DFT results

According to RPBE, a (112̄0)-oriented ordered In₀.₅Al₀.₅P₀.₅As₀.₅ surface in #160 (film thickness 8.1 Å) has a conduction band minimum below the vacuum level of 3.8 eV.

According to PBEsol, a (101̄0)-oriented 2H-AlP surface (film thickness 6.7 Å) has a conduction band minimum below the vacuum level of 4.0 eV.

According to LDA, a sheet of Sn2S3Se in Pmc21 (1 layer) (remark: doubtful) has a conduction band minimum below the vacuum level of 5.5 eV.

At the PBEsol level, the (100) surface of HfPtGe2 in Pmn21 (3.9 Å film) shows a conduction band minimum below the vacuum level of 4.0 eV.

According to LDA, a freestanding sheet of ordered Sn₀.₃₇₅Ge₀.₆₂₅S₀.₅Se₀.₅ in #6 (number of layers: 2) (remark: doubtful) has a conduction band minimum below the vacuum level of 4.6 eV.

At the r2SCAN+rVV10 level, a freestanding sheet of Ge₂Sc₂Se₅ in #164 (1-layer) shows a conduction band minimum below the vacuum level of 4.9 eV.

According to PBE+D3(BJ), a (101̄0)-oriented GaN surface (film thickness 5.6 Å) has a conduction band minimum below the vacuum level of 3.9 eV. Measurements on the (10-10) surface of GaN (P63mc) find an electron affinity of 4.06 eV ((10-10) face, scanning tunnelling spectroscopy in vacuum).

At the PBEsol level, a (100)-oriented KH₂N surface in #138 (film thickness 12.4 Å) shows a conduction band minimum below the vacuum level of 1.5 eV.